Simulation summary

At the r²SCAN level, Sc2GeHfO7 in Cm shows a V/N of 13.5 Å^3/atom.

According to PBEsol, Zr3Si3N8 in Pm has a V/N of 13.6 Å^3/atom.

According to MACE-MPA-0 (machine-learned potential), Sn2AuFe9 in Cmmm has a V/N of 13.8 Å^3/atom.

At the PET-OMat-S (machine-learned potential) level, NbHfN2 in P4/mmm (under uniaxial strain of -1% in the [100] direction) shows a V/N of 11.3 Å^3/atom.

According to PBEsol, BiVO4 in P2/m has a V/N of 12.7 Å^3/atom. In the lab, BiVO4 (Pbcn) shows a volume of 13.51 Å³/atom (diffraction).

According to LDA, ZrSi3C2Ge2 in P3m1 has a V/N of 14.9 Å^3/atom.

At the rev-vdW-DF2 level, SnGeSb2Te5 in R3m shows a V/N of 32.0 Å^3/atom.

According to PBEsol, ZrHg2CaS4 in Pc has a V/N of 23.2 Å^3/atom.

At the GFN1-xTB (tight binding) level, rutile TiO2 in P42/mnm (-1.2% uniaxial strain along [001]) shows a V/N of 9.2 Å^3/atom. Experiment gives unstrained TiO2 (P42/mnm) a volume of 10.39 Å³/atom (diffraction).

At the rev-vdW-DF2 level, In2PI in P-6m2 shows a V/N of 37.8 Å^3/atom.

According to PET-MAD-S 1.6 (machine-learned potential), TaSbO5 in Cmcm (at 1.5 GPa) has a V/N of 17.8 Å^3/atom.

According to GFN1-xTB (tight binding), InGa3N4 in P3m1 (-0.5% biaxial strain in the (0001) plane) has a V/N of 13.8 Å^3/atom.

At the MACE-MPA-0 (machine-learned potential) level, KLaTi2O6 in Amm2 shows a V/N of 12.3 Å^3/atom.

According to PW91, Ti4O5 in I4/m (under an applied pressure of 3 GPa) has a V/N of 10.1 Å^3/atom.

According to r2SCAN+D3(BJ), MoTiS4 in P-6m2 has a V/N of 18.5 Å^3/atom.

At the r²SCAN level, VTa3O8 in P2/m ((001) plane strained biaxially by -2%) shows a V/N of 11.4 Å^3/atom.